Ca2CoZnO6 [C2/m] was studied in r²SCAN, where its volume per atom equals 10.8 Å³ per atom. Within LAK, BAl3N2P2 [P3m1] is found to have a volume per atom of 14.5 Å³ per atom. Ge2PbS3 [P-3m1] was studied in LAK, where its volume per atom equals 23.4 Å³ per atom. Within r²SCAN, Sb3Se3O [P63/m] (on the lattice of Bi3Se3O) (remark: doubtful) is found to have an electronic density of states near the Fermi level (within about 0.4 eV) of 0.257 states/eV per atom. Within rev-vdW-DF2, HfZr2S5Te [P1] (P1 order with 44% unlike pairs) is found to have a formation energy from the elements of -1.56 eV/atom. Ag2HfSSe2 [C2/m] was studied in DFT-LDA (remark: doubtful: it includes the strain energy of another functional's geometry), where its formation energy from the elements equals -0.68 eV/atom. BeHg2Zn2S5 [C2221] was studied in r²SCAN, where its volume per atom equals 20.7 Å³ per atom. Within HSE, GdOH [R-3m] (-1.5% biaxial strain in the (0001) plane) is found to have a net magnetic moment μ of 2.33 Bohr magnetons per atom. Within r²SCAN, Cu2GaBSe4 [Ama2] is found to have a formation energy from the elements of -0.33 eV/atom. SnPb5S2Se4 [C2/m] was studied in r²SCAN (remark: doubtful), where its CBM effective mass equals 0.14 mₑ. Experimentally, Ni2In3 (P-3m1) has a volume of 17.65 Å³/atom (diffraction). Ni2In3 [P-3m1] was studied in r²SCAN, where its volume per atom equals 17.6 Å³ per atom. Within B3LYP, Ag3TiF7 [Cm] is found to have a calculated electronic band gap of 3.19 eV.